Computed values

Crystal	Symmetry	System	Theory	Remark	Mean atomic volume [A^3/atom]	measured
Zr2BN	Cmcm	-	HSE06 hybrid DFT	-	12.7	-
Ta2W3N5	Amm2	under 5 GPa pressure	r2SCAN meta-GGA	-	10.3	-
SrFeCr2O8	P-3m1	+2% uniaxial strain along [11-20]	PET-OMat-S (machine-learned potential)	-	15.3	-
rhombohedral lead zirconium oxide	R3c	-	DFT (PBEsol)	-	14.2	PbZrO3 (Pbam): volume = 14.27 Å³/atom (100 K, diffraction)
CeCoSi	P4/nmm	+0.75% uniaxial deformation along [001]	DFT (PBEsol)	-	17.4	-
Cs2MgSnSe4	I-42m	-	r2SCAN meta-GGA	-	33.6	-
Cr2ZrTi2CP4	Imm2	-	PET-OMat-S (machine-learned potential)	-	14.5	-
Mg3ZnO4	Pmmm	-	AM05	-	9.5	-
Cd2ScBiO6	R3	-	DFT (PBEsol)	-	13.0	-
Ga4Sb3N	Pm-3m	-	DFT (PBEsol)	-	20.6	-
Ti2Ni6B	Fm-3m	-	TM	-	11.1	-
A15 Mo3Al	-	+2% uniaxial deformation along [111]	r2SCAN meta-GGA	-	15.3	-
YPd2Al3	P6/mmm	-	r2SCAN meta-GGA	-	17.4	-
Zr2TiGe2	P4/mbm	-	DFT (PBEsol)	-	17.9	-
Pd3Ni3GeSi5	P4mm	-	SevenNet-l3i5 (machine-learned potential)	doubtful: it relaxed to a cell whose proportions differ from the given one's by over 8%	13.2	-
Hg2Zn4SSe5	Cm	-	Stillinger-Weber (force field)	-	24.0	-